Simulation summary

Within hybrid DFT (HSE06), the (100) surface of Ca3HfZr2N6 (C2/m) (14.1 Å film) is found to have a computed minimum vertical band gap of 1.526 eV.
Within DFT-LDA, AlGa2B2As5 (#160) is found to have a computed minimum vertical band gap of 0.223 eV.
Within HISS+SOC, ordered Ga0.5Al0.5Sb (#122) is found to have a computed minimum vertical band gap of 1.618 eV.
A sheet of Pb2SBr2 (Cmcm) (1 layer) was studied in hybrid DFT (HSE06), where its computed minimum vertical band gap equals 2.869 eV.
Within DFT (PBEsol), ordered InP0.4As0.6(100) surface (#5) (19.0 Å film) is found to have a computed minimum vertical band gap of 0.753 eV. When InP0.4As0.6 (alloy, F-43m) is measured, the band gap is 0.79 eV (film, 77 K, photoluminescence).
Within hybrid DFT (HSE06), IrLiRb2H6(11-20) surface (#164) (8.9 Å film) is found to have a computed minimum vertical band gap of 3.108 eV.
CaTiF6 (Fm-3m) was studied in GW (G0W0@PBEsol), where its computed minimum vertical band gap equals 9.702 eV.
Within HSE06@PBE, ordered Ge0.5Si0.5O2 (#113) is found to have a computed minimum vertical band gap of 5.096 eV.
A 2D form of TeSe2 (#12) (4 layers) was studied in HSE06+D3, where its computed minimum vertical band gap equals 1.873 eV.
A slab model of the (001) surface of MgNaRbO2 (about 9 Å thick (on the ordered crystal's own axes), with Cs for the outermost Rb) was studied in hybrid DFT (HSE06), where its computed minimum vertical band gap equals 2.691 eV.
Sr2NH (R-3m) was studied in WC, where its computed minimum vertical band gap equals 1.778 eV.
A sheet of Ge2Si10H3 (with F for the outermost H) was studied in hybrid DFT (HSE06), where its computed minimum vertical band gap equals 1.641 eV.
Within HSE12, a 2D form of hafnium(IV) sulfide (#166) (1 layer) is found to have a computed minimum vertical band gap of 3.354 eV and a hole eff. mass (directional harmonic avg.) of 0.258 m_e.
Within DFT (PBEsol), TiSiC2(100) surface (#115) (7.9 Å film) is found to have a computed minimum vertical band gap of 0.568 eV.
Within hybrid DFT (HSE06), Al4ZnAs4Se(11-20) surface (#160) (6.0 Å film) is found to have a computed minimum vertical band gap of 1.040 eV.
PtSnHfSe6 (#146) was studied in HSE06+D3(BJ), where its computed minimum vertical band gap equals 1.857 eV and its hole eff. mass (directional harmonic avg.) equals 0.524 m_e.
In3AsS3(010) surface (#8) (6.1 Å film) was studied in DFT-LDA, where its computed minimum vertical band gap equals 1.049 eV.
Within DFT (r2SCAN), the (101) surface of Ag2HgI4 (I-42m) (5.7 Å film) is found to have a computed minimum vertical band gap of 2.287 eV. Measurements on Ag2HgI4 (I-4) find a band gap of 2.45 eV (nanostructure, diffuse reflectance).
Within HISS, dilithium hexafluorozirconate(11-20) surface (#162) (5.0 Å film) is found to have a computed minimum vertical band gap of 9.796 eV.
Within hybrid DFT (HSE06), HgTlCl3(001) surface (#62) (13.9 Å film) is found to have a computed minimum vertical band gap of 3.839 eV. In the lab, bulk HgTlCl3 (Pnma) shows a band gap of 2.74 eV (single crystal, 292 K, optical absorption edge).
Within sX-LDA, a slab model of the (10-10) surface of RhNaRb2Br6 (about 13 Å thick (on the ordered crystal's own axes), with Tl for the outermost Rb) is found to have a computed minimum vertical band gap of 2.776 eV.
Cd3Mg2SSe4 (#160) was studied in DFT (r2SCAN), where its computed minimum vertical band gap equals 1.601 eV.
FrK2H3 (P-3m1) was studied in hybrid DFT (HSE06), where its computed minimum vertical band gap equals 3.351 eV.
Within hybrid DFT (HSE06), the (010) surface of La2ZnPtO6 (P21/c) (11.4 Å film) is found to have a computed minimum vertical band gap of 1.941 eV.